Simulation summary

Task: estimate the PBE result for a (010) thin film of CoFe (about 8 Å thick ({110} on the underlying cubic axes), with Ru for the outermost Fe).
Answer: magnetic moment 1.75 μ_B/atom

Task: estimate the PBEsol result for a neutral Se vacancy defect in a sheet of TiSSe (36-atom cell).
Answer: total spin magnetic moment of the cell 1.116 Bohr magnetons and largest single-site spin moment (m$_{max}$) 0.119 Bohr magnetons

Task: estimate the AM05 result for a neutral Au vacancy defect in ScAu$_{3}$ (space group P6$_{3}$/mmc, #194) (24-atom cell, Au-rich) (remark: doubtful: it includes the strain energy of another functional's geometry).
Answer: E$_{f}$ 1.31 eV

Q: What does PBEsol+D3(BJ) give for SrCu2S2 (space group I4/mmm)?
A: The theoretical largest energy gap near the Fermi level is 0.895 eV and the theoretical highest occupied to lowest unoccupied eigenvalue gap is 0.895 eV.

Task: estimate the PBEsol+D3(BJ) result for InAl$_{2}$Sb$_{3}$ (100) (space group Imm2, #44) (4.4 Å film).
Answer: ionization potential 4.95 eV

Task: estimate the LDA result for the Cu1 Mg1 O2 (001) surface (space group I41/amd, no. 141) (9.1 Å thick layer).
Answer: mean nearest-neighbour distance 2.001 Å, vertical distance between the film's topmost and bottommost nuclei 6.897 Å and min. internuclear distance 2.000 Å

Task: estimate the PET-OMat-S+D3(BJ) (machine-learned potential) result for a sheet of SnPtS4 (space group P2/m) (3 layers).
Answer: cleavage energy 0.46 J m⁻²

Experiment gives undoped NaSb3F10 (P63) a band gap of 5.0 eV.
Q: What does HSE06@PBE give for Pb substituting for Sb in NaSb$_{3}$F$_{10}$ (space group P6$_{3}$, #173) (1 in 6)?
A: The theoretical largest energy gap near the Fermi level is 3.834 eV, the theoretical highest occupied to lowest unoccupied eigenvalue gap is 1.585 eV, the total spin magnetic moment of the cell is 1 Bohr magnetons and the largest single-site spin moment (m$_{max}$) is 0.257 Bohr magnetons.

Task: estimate the PBE result for a neutral H interstitial defect in Al$_{6}$P$_{5}$N (space group P31m, #157) (36-atom cell).
Answer: largest displacement of a host atom 0.179 Å

Task: estimate the PBEsol result for TaNbO$_{5}$ (100) (space group Pmn2$_{1}$, #31) (3.9 Å film).
Answer: ionization potential 6.59 eV

Q: What does PET-OMAD-S (machine-learned potential) give for a neutral W vacancy defect in Rb$_{2}$WCl$_{6}$ (space group Fm$\bar{3}$m, #225) (36-atom cell, from the pure elements)?
A: The E$_{f}$ is 2.99 eV.

Task: estimate the PBE result for the (001) surface of Fe3Ni2 (space group Immm) (20.0 Å film).
Answer: density of electronic states g(E) within roughly 0.2 eV on either side of the Fermi level 0.896 states/eV per atom, spin polarization ratio near the Fermi energy -57.70 % and largest single-site spin moment (m$_{max}$) 2.696 Bohr magnetons

When TiO2 (P42/mnm) is measured, the formation enthalpy is -944 kJ/mol (rutile, 298 K).
Q: What does r²SCAN give for rutile TiO$_{2}$?
A: The heat of formation is -3.32 eV/atom.

Task: estimate the PBEsol result for Na$_{10}$In$_{2}$Se$_{7}$S (space group Pm, #6).
Answer: direction-averaged hole mass m$_{h}$ (harmonic mean) 0.486 m_0 and mixing energy relative to Na$_{5}$InS$_{4}$ and Na$_{5}$InSe$_{4}$ in the P21/m structure -0.364 meV/atom

Q: What does PW91 give for a neutral In vacancy defect in InGaAlN$_{3}$ (space group Imm2, #44) (30-atom cell)?
A: The total spin magnetic moment of the cell is 3 Bohr magnetons and the largest single-site spin moment (m$_{max}$) is 0.428 Bohr magnetons.

Q: What does r²SCAN give for ordered Mg$_{0.5}$Zn$_{0.5}$O (11$\bar{2}$0) (space group P3m1, #156) (8.2 Å film)?
A: The mean nearest-neighbour distance is 1.923 Å, the vertical distance between the film's topmost and bottommost nuclei is 6.554 Å and the min. internuclear distance is 1.870 Å.